According to optB88-vdW, CsCl-type VRu (uniaxial ε_[111] = +4.5%, ε_⊥ = 0) has a calculated band gap of 0.00 eV. Experiment gives unstrained VRu (CsCl type, Pm-3m) a band gap of 0 eV (a metal, no gap).
According to r²SCAN, La2PtCu [Amm2] (-3.6% biaxial strain in the (100) plane) has a calculated band gap of 0.00 eV.
According to GW (G0W0 from HSE06), HgIn2Se2Te2 [C2] has a calculated smallest direct gap of 1.454 eV.
According to HSE, In2Ga3BAs6 [Pmm2] has a calculated smallest direct gap of 0.722 eV and a hole mass (harmonic mean over directions) of 0.137 m_e.
At the WC level, CsZnAs [P63/mmc] shows a formation energy of -0.42 eV/atom.
According to r2SCAN+SOC, SnCSi [Imm2] (+2.4% biaxial strain in the (001) plane) has a density of states within about 0.2 eV of the Fermi level of 0.141 states/eV per atom, an energy relative to the unstrained cell of 10.73 meV/atom and a mean in-plane stress, positive in tension of 4.096 GPa.
According to GGA-PBEsol, CuAgZnGeS4 [I-4] has a lowest optical phonon at the zone centre (negative if imaginary) of 57.68 cm⁻¹.
At the GFN1-xTB (tight binding) level, SnSi7 [Cm] (-0.8% biaxial strain in the (001) plane) shows an energy relative to the unstrained cell of 1.306 meV/atom and a mean in-plane stress, positive in tension of -1.145 GPa.
At the r²SCAN level, AlCoRuNi [Pmmm] (remark: doubtful) shows a lowest optical phonon at the zone centre (negative if imaginary) of 151.3 cm⁻¹.
At the HSE level, Na3LuBr6 [R3] (in the unit cell of Na3LuCl6) (remark: without LO-TO splitting) shows a highest zone-center phonon frequency of 220 cm-1.
At the TM level, Rb5NaS2Te [P4/mmm] shows a formation energy of -0.97 eV/atom.
According to SCAN, omega-phase titanium has a volume of 17.0 Å³/atom. Measurements on Ti (P63/mmc) find a volume of 17.66 Å³/atom (diffraction).
According to vdW-DF3-opt2, Cs2NaIrCl6 [Fm-3m] (+1.6% axial strain in the [110] direction) has an energy relative to the unstrained cell of 0.715 meV/atom and a uniaxial stress, positive in tension of 0.551 GPa.
At the LDA level, zirconium chloride (ZrCl4) [I-42m] (at 8 gigapascals) shows a calculated band gap of 3.20 eV.
According to PET-OMat-S (machine-learned potential), Ca2RhCuN [P4/mmm] has a lowest optical phonon at the zone centre (negative if imaginary) of 45.10 cm⁻¹.
According to GGA-PBEsol, WZrO4 [Imm2] (on the lattice of WMoO4) has a lowest optical phonon at the zone centre (negative if imaginary) of -158.6 cm⁻¹.